DFT results

Formula  Space group  System  Theory  Result  experiment
monoclinic Hg2PCl2  #12  -  r2SCAN  formation energy -0.59 eV atom⁻¹  -
3C-BN (20 µm thick, doping 2.5e15 cm⁻³)  -  -  PBEsol  formation energy relative to the binaries 0.0 meV per atom  -
KSrSb  Pnma  -  HSE06  theoretical minimum vertical gap between the valence and conduction bands 2.05 eV  -
orthorhombic BaSrAl6  #38  -  r2SCAN  average volume per atom 25.1 Å^3/atom  -
HgZnO2  P63/mmc  -  r2SCAN+rVV10  average volume per atom 13.2 Å^3/atom  -
rhombohedral AuMo6S8  #148  (3-2-12) surface plane  r2SCAN  surface energy per unit area 0.65 J/m2  -
orthorhombic Ba3PtN  #62  -  r2SCAN+rVV10  average volume per atom 28.3 Å^3/atom  -
defect chalcopyrite HgAl2Te4  -  -  HSE06+D3  theoretical minimum vertical gap between the valence and conduction bands 2.04 eV; calculated density 5.95 g/cm³; energy above the lowest-energy combination of other phases -34 meV per atom  density = 5.81 g/cm³ (defect chalcopyrite, structure assignment marked uncertain)
GaIn3Sb4 (ε = −0.5%)  -  -  PBEsol  formation energy relative to the binaries 10.3 meV per atom  -
rhombohedral LuBN2  #166  -  r2SCAN+rVV10  formation energy -1.62 eV atom⁻¹  -
tetragonal RaCeN2  #129  -  r2SCAN  theoretical electronic band gap 1.09 eV  -
tetragonal LaZrTa5W3  #129  -  r2SCAN  formation energy -0.01 eV atom⁻¹  -
GdOCl  R-3m  -  r2SCAN  calculated density 5.58 g/cm³; energy above the lowest-energy combination of other phases 21 meV per atom; cohesive energy 6.08 eV atom⁻¹  -
orthorhombic ZrTe5  #63  -  PBE  calculated density 5.41 g/cm³; energy above the lowest-energy combination of other phases -43 meV per atom; cohesive energy 3.56 eV atom⁻¹; density of states at the Fermi energy 0.03 per eV per atom  density = 6.102 g/cm³ (X-ray lattice constants)
orthorhombic K3SbS4  -  H_{i} center  r2SCAN+rVV10, against HSE06's band edges  deepest defect transition level, from the nearer of the VBM and CBM 1.50 eV; depth of the donor charge transition level from the CBM 1.50 eV; acceptor level of interstitial hydrogen above the valence-band maximum 1.94 eV  -
orthorhombic La2RuTl  #59  no spin  r2SCAN+rVV10  formation energy -0.41 eV atom⁻¹  -
KCo3O6  P-31m  -  r2SCAN+U  maximum local magnetic moment 1.04 μ_B; volume magnetization μ0M 0.00 T; min(E_non-FM) − EFM -17 meV per magnetic atom  -
CaZrNb2N4  R-3m  (01-18) surface  PBE  vacuum work function 2.47 eV  -
orthorhombic NbSnSb  #69  (010) surface plane, another cut  r2SCAN+rVV10  surface energy per unit area 1.29 J/m2  -
SiHBrI(CH3)  -  -  Quantum ESPRESSO (B86bPBE-XDM)  E_latt 56.0 kJ mol⁻¹; molar volume (VM) 87.4 cm³/mol  -
monoclinic ScOF  P21/c  -  r2SCAN+D4  average volume per atom 11.3 Å^3/atom  volume = 11.46 Å³/atom (diffraction)
orthorhombic SrBiO2Cl  #63  (010) surface plane  HSE06, with the vacuum from r2SCAN+rVV10  HSE06 ionization potential 6.60 eV; electron affinity χ calculated with HSE06 2.09 eV  -
Cs2Lu4Rh11  P-3m1  -  PBE  calculated density 7.65 g/cm³; energy above the lowest-energy combination of other phases 112 meV per atom; cohesive energy 5.18 eV atom⁻¹; density of states at the Fermi energy 0.98 per eV per atom  -
rhombohedral Ti3Mo2Ga2C4  #166  -  r2SCAN  calculated density 6.57 g/cm³; energy above the lowest-energy combination of other phases -14 meV per atom; cohesive energy 6.24 eV atom⁻¹; density of states at the Fermi energy 0.31 per eV per atom  -
tetragonal CeRuGe  #129  -  r2SCAN  calculated density 8.25 g/cm³; energy above the lowest-energy combination of other phases 13 meV per atom; cohesive energy 5.44 eV atom⁻¹; density of states at the Fermi energy 1.12 per eV per atom  -
tetragonal Li2CN2  #139  -  HSE06  theoretical electronic band gap 4.92 eV  -
orthorhombic InAl3N4  #31  -  r2SCAN  average volume per atom 11.5 Å^3/atom  -
monoclinic Ni2FeSe4  #12  -  r2SCAN  formation energy -0.34 eV atom⁻¹  -
tetragonal Hf2Ni  #140  -  r2SCAN  net spin moment 0.00 μB per atom  -
W Σ3(112) grain boundary with two C atoms  -  -  Ours   (PBE)  interfacial energy of the grain boundary -1.56 J/m2; grain boundary expansion 0.462 Å  -
hexagonal Pt2PbSn  #187  -  r2SCAN  average volume per atom 21.2 Å^3/atom  -
SiC: 4H-SiC with 1 C and 1 N added, and 2 Si removed, structure de03c8  -  -  Ours   (PBEsol)  energy change from the start -7.07 eV  -